First-principles data

The neutral Mg_Te defect (site 4 of 4) in Mg2Zn5Te7 (space group Imm2) (28-atom supercell, elemental reference states) was studied in LDA (remark: doubtful: it includes the strain energy of another functional's geometry), where its formation energy E_f equals 3.4 eV. A neutral La vacancy in a sheet of LaHI2 (64-atom cell, from the pure elements) was studied in r²SCAN+D3(BJ)-ATM (remark: doubtful: it includes the strain energy of another functional's geometry), where its formation energy E_f equals 10.5 eV. Within PBEsol+DMFT, the Na_Pd defect in delafossite PdCoO2 (1/7 substitution) is found to have a maximum PM-phase persistent d-shell moment of 0.060 Bohr magnetons and a highest instantaneous on-site magnetic moment of the d electrons of 1.055 Bohr magnetons. Within vdW-DF3-opt2, a (10-10)-oriented Nb6CN2 surface (space group P-31m) (film thickness 13.8 Å) is found to have a calculated band-gap energy of 0.0 eV. Within PBEsol, TiNiAl2 (space group Cmcm) is found to have a mean density of states in a window of roughly ±0.2 eV centred on EF of 0.570 states/eV per atom, a GH of 70.14 GPa, an aggregate Young's modulus Y (VRH) of 179.8 GPa, a Poisson's ratio (Voigt–Reuss–Hill average) of 0.282, a vL (polycrystal) of 7.017 km s⁻¹ and a polycrystalline transverse sound velocity of 3.868 km s⁻¹. Within PET-OMat-S (machine-learned potential), Fe substituting for Rh in Mg4RhCu3 (space group P4/mmm) (1 in 4) is found to have an energy of substitution of 2.0 eV. Within HSE06, the (10-10) surface of α-UO3 (space group P-3m1) (9.8 Å film) is found to have an EA of 5.3 eV. Within PBEsol, the Al_Si defect in BaSi2TeO8 (space group C2/m) (1/6 substitution) is found to have a net spin magnetisation per cell of 1 Bohr magnetons and a max. atomic spin moment ms of 0.552 Bohr magnetons. a (110)-oriented K2NiF6 surface (space group Fm-3m) (film thickness 11.4 Å) was studied in r²SCAN+rVV10, where its EA equals 6.4 eV. Within r²SCAN, a (100)-oriented HoPd2Si2 surface (space group I4/mmm) (film thickness 4.1 Å) (remark: doubtful: the cell isn't fully relaxed) is found to have an E_surf of 1.6 J m-2. Within PBEsol, a (11-20)-oriented La2IrAg surface (space group R-3m) (film thickness 6.3 Å) is found to have a mean density of states in a window of roughly ±0.2 eV centred on EF of 0.704 states/eV per atom. Zr3Ti3CoSe2 (space group P-62m) was studied in mBEEF, where its mean density of states in a window of roughly ±0.4 eV centred on EF equals 0.765 states/eV per atom. Within r²SCAN, the S_O defect (2-fold site) in Al5N3O3 (space group Pmm2) (1/12 substitution) is found to have an energy of substitution of 3.3 eV. Within r²SCAN, TaW2Sn (space group Ama2) is found to have a ΔEf of 0.2 eV/atom. a (100)-oriented GaI2 surface (space group C2) (film thickness 20.6 Å) was studied in HSE12s, where its calculated minimum direct band gap equals 3.376 eV. Within r²SCAN-L, Pd4Ag5Sn3 (space group P3m1) is found to have a mean density of states in a window of roughly ±0.4 eV centred on EF of 0.366 states/eV per atom. A neutral Pb interstitial in Zr3PbO8 (space group I-42m) (24-atom cell, from the pure elements) was studied in r²SCAN+rVV10, where its formation energy E_f equals 5.8 eV. Within PBEsol, Ta3V3Si2Ge (space group P-6) is found to have a ΔEf of -0.5 eV/atom. Within r²SCAN, a (111)-oriented L12 Pd3Ag surface (film thickness 11.3 Å) is found to have a work function Φ of 5.1 eV. The neutral V_Si defect (site 2 of 5) in Si5C (space group P-3m1) (36-atom host supercell) was studied in r²SCAN-L, where its mean density of states in a window of roughly ±0.4 eV centred on EF equals 0.157 states/eV per atom. The Nb_Mo defect (site 1 of 3) in TiMo3Al12 (space group Cm) (1/6 substitution) was studied in PBEsol, where its energy of substitution equals -0.1 eV. Within PBEsol, a (010)-oriented K2CdSbH surface (space group P21/m) (film thickness 4.8 Å) is found to have an E_surf of 0.3 J m-2. ordered Sc0.25In0.25Ga0.5N (space group C2/m) was studied in HSE03, where its calculated minimum direct band gap equals 2.903 eV. The neutral v_Zn defect in V2ZnN (space group R-3m) (28-atom host supercell) was studied in PBEsol+DMFT, where its maximum PM-phase persistent d-shell moment equals 0.215 Bohr magnetons and its highest instantaneous on-site magnetic moment of the d electrons equals 1.877 Bohr magnetons. a (100)-oriented Ba2ThS6 surface (space group P42/nmc) (film thickness 8.2 Å) was studied in HISS, where its calculated band-gap energy equals 2.1 eV. Experimentally, bulk Ba2ThS6 (P42/nmc) has a band gap of 2.46 eV (optical measurement). Within MS-PBEl, Ag substituting for Zr in Ruddlesden-Popper Ba2ZrO4 (space group I4/mmm) (1 in 5) is found to have a calculated widest DOS gap near the Fermi level EF of 2.520 eV and a calculated highest occupied to lowest unoccupied eigenvalue gap of 0.783 eV. Within r²SCAN, a neutral Ga vacancy (next to 1 In, 1 Se and 2 Te) in a sheet of In2Ga2Se3Te (32-atom cell) (remark: doubtful) is found to have a work function Φ of 5.9 eV. a (110)-oriented Co3PdNi2 surface (space group P4/mmm) (film thickness 5.3 Å) was studied in HISS (remark: doubtful: the cells may be in different spin or electronic states, so their differences needn't come from the stated change), where its mean density of states in a window of roughly ±0.2 eV centred on EF equals 0.183 states/eV per atom and its max. atomic spin moment ms equals 2.557 Bohr magnetons. Within r²SCAN+rVV10, the neutral Se_S defect (site 1 of 3) in ordered Mg0.5Zn0.5S0.75Se0.25 (space group Pm) (32-atom supercell, elemental reference states) (remark: doubtful: it includes the strain energy of another functional's geometry) is found to have a formation energy E_f of 0.4 eV. The (11-20) surface of Ga2NAs (space group R3m) (7.2 Å film) was studied in WC, where its EA equals 4.3 eV. The (10-10) surface of Y4Zn3Al (space group R-3m) (4.3 Å film) was studied in LDA, where its work function Φ equals 2.7 eV. a (110)-oriented Pt2ZnSi2 surface (space group C2/m) (film thickness 12.4 Å) was studied in N12, where its mean density of states in a window of roughly ±0.2 eV centred on EF equals 0.269 states/eV per atom.